According to PBEsol, cubic perovskite MgTiO3 has a volume of 11.0 Å³/atom. Experimentally, MgTiO3 (R-3) has a volume of 10.26 Å³/atom (diffraction).
According to PBEsol, HfSi5N8 (Pm) has a volume of 11.4 Å³/atom.
At the PBE level, ordered Ta0.5Nb0.5N (Pmm2) (P = 1.5 GPa) shows a density of states within about 0.2 eV of the Fermi level of 0.057 states/eV per atom.
According to LDA, NaNbO3 (Pna21) (-1.5% biaxial strain in the (001) plane) has an energy relative to the unstrained cell of 4.127 meV/atom and a mean in-plane stress, positive in tension of -3.788 GPa.
According to PBEsol, PtLiGe2 (platinum lithium germanide) (Pnnm) has a density of 9.167 g/cm³, a mean distance to the nearest neighbour of 2.495 Å, a lattice constant a of 5.039 Å, a lattice constant b of 6.005 Å, a lattice constant c of 4.158 Å and a mean distance from the Li site to its 8 nearest neighbours of 2.540 Å.
According to PBE, Lu2ScIn9 intermetallic (P-3m1) ((11-20)-plane biaxial strain: -2.4%) has a density of states within about 0.4 eV of the Fermi level of 0.437 states/eV per atom and a mean in-plane stress, positive in tension of -2.182 GPa.
At the BLYP+D3 level, Zn5C2Te (P-62m) (-3% biaxial strain in the (0001) plane, other dimensions held) shows an energy relative to the unstrained cell of 18.51 meV/atom and a mean in-plane stress, positive in tension of -6.237 GPa.
At the PBE level, ordered Sn0.25Si0.25Ge0.5 (P3m1) (uniaxial strain ∥ [11-20]: +2.4%, transverse dimensions constant) shows a lowest optical phonon at the zone centre (negative if imaginary) of 41.06 cm⁻¹.
At the PW91 level, Ta6AlSiC4 (P-6m2) shows a density of states within about 0.4 eV of the Fermi level of 0.336 states/eV per atom.
According to PET-OMat-S (machine-learned potential), A7 Sb ((10-10)-plane biaxial strain: -0.75%) has an energy relative to the unstrained cell of 0.532 meV/atom and a mean in-plane stress, positive in tension of -0.368 GPa.
At the PBEsol level, Hg2Mg4Se3Te3 (P3m1) shows a lowest optical phonon at the zone centre (negative if imaginary) of 17.89 cm⁻¹.
At the LDA level, ordered Cd0.25Zn0.75O (P-4m2) shows a hole mass (harmonic mean over directions) of 0.215 m_e.
At the PBEsol level, ordered SnSe0.5Te0.5 (R-3m) (remark: without LO-TO splitting) shows a highest zone-center phonon frequency of 127 cm-1.
At the PBE0@PBE level, Al4TeSe2S (P31m) shows a calculated band gap of 2.37 eV.
According to CHGNet 0.3.0 (machine-learned potential), Ge3N4 (P31c) (+1.5% biaxial strain in the (11-20) plane) has a volume of 12.9 Å³/atom.
At the PBEsol level, YScInN3 (P-3m1) (P-3m1 order with 0% unlike pairs) shows an energy relative to the P3m1 order of -8.473 meV/atom.
At the r²SCAN level, NbWAl10 intermetallic (R-3) (+1% [0001] uniaxial strain) shows a volume of 15.6 Å³/atom.
According to PBE0, Sr4GeBr4 (P-43m) has a calculated band gap of 1.28 eV.
According to PBEsol, IrNiSi2 (iridium nickel silicide) (Pmm2) ((001)-plane biaxial strain: +2%) has a lattice constant a of 2.964 Å, a lattice constant b of 3.540 Å, a lattice constant c of 4.864 Å, a density of 9.993 g/cm³, a mean distance to the nearest neighbour of 2.359 Å and a shortest distance from Ni to its first shell of neighbours of 2.297 Å.
At the PBEsol+U level, Li2CoMn3O8 (lithium cobalt manganese oxide) (R3m) (+1% biaxial strain in (0001), no Poisson relaxation) shows a largest spin moment on one atom of 3.068 μB.
At the r²SCAN level, wurtzite GaAs (P63mc) shows a shear modulus (Hill average) of 46.48 GPa, a Young's modulus (Hill average) of 115.3 GPa, an elastic constant C11 of 142.3 GPa, an elastic constant C12 of 47.49 GPa and an elastic constant C13 of 30.52 GPa. When GaAs (F-43m) is measured, the shear modulus is 47 GPa (polycrystal, 298 K) and the Young's modulus is 117 GPa.
At the PBE+D3(BJ) level, SnTeClI (Cm) shows a volume of 35.0 Å³/atom.
According to PBE, Lu2In3Ga3 (Pmm2) has a lattice constant a of 4.386 Å, a lattice constant b of 6.236 Å, a lattice constant c of 6.328 Å, a density of 8.669 g/cm³ and a mean distance to the nearest neighbour of 3.027 Å.
According to PBE, Hf5Si3 (P63/mcm) has a volume of 18.5 Å³/atom.
According to PBEsol, InGa2AlSe6 (indium gallium aluminum selenide) (R3) has a formation energy of -0.51 eV/atom.
According to PBE, a two-dimensional (2D) nanosheet of MoSe2 (molybdenum selenide) (lattice parameters set to NbSe2 values) has an ionization energy of 5.36 eV.
According to PBE, rhombohedral KNbO3 (+1.6% biaxial strain in (0001), no Poisson relaxation) (remark: doubtful) has a hole mass (harmonic mean over directions) of 1.779 m_e.
At the MACE-MPA-0 (machine-learned potential) level, CoNi2Si6 (cobalt nickel silicide) (Immm) ((001)-plane biaxial strain: -0.5%) shows an energy relative to the unstrained cell of 0.602 meV/atom and a mean in-plane stress, positive in tension of -1.479 GPa.
At the EAM (force field) level, FePd intermetallic (R-3m) (remark: without LO-TO splitting) shows a highest zone-center phonon frequency of 245 cm-1.
According to PET-OMat-S (machine-learned potential), CrRuO3 (chromium ruthenium oxide) (R3c) (remark: not the ground state) has a volume of 10.6 Å³/atom.
At the PBEsol level, Mn3O4 (I41/amd) (remark: not the ground state) shows a density of states within about 0.4 eV of the Fermi level of 0.301 states/eV per atom, a spin polarisation near the Fermi level of 34.59 % and a largest spin moment on one atom of 4.286 μB. In the lab, it shows an ordered moment of 4.65 μB (for Mn, the largest, on the Mn²⁺ site, at 4.2 K, by neutron diffraction).
At the PBEsol level, Mg3Sb2 (P-3m1) (-0.75% biaxial strain in the (0001) plane) shows an energy relative to the unstrained cell of 0.941 meV/atom and a mean in-plane stress, positive in tension of -0.791 GPa.